Computed values

crystal  symmetry  system  theory  remark  result  experiment
LiNa2AgI4  I-42m  -  DFT-LDA  doubtful: it includes the strain energy of another functional's geometry  energy of mixing ΔE_mix (reference states: LiAg3I4 and LiNa3I4, both in space group I-42m) 7.541 meV/atom  -
rock-salt TiN  Fm-3m  +1.5% biaxial strain in the (001) plane  PET-MAD-S 1.6 (machine-learned potential)  -  average volume per atom 10 A^3/atom  unstrained TiN (Fm-3m): volume = 9.49 Å³/atom (diffraction)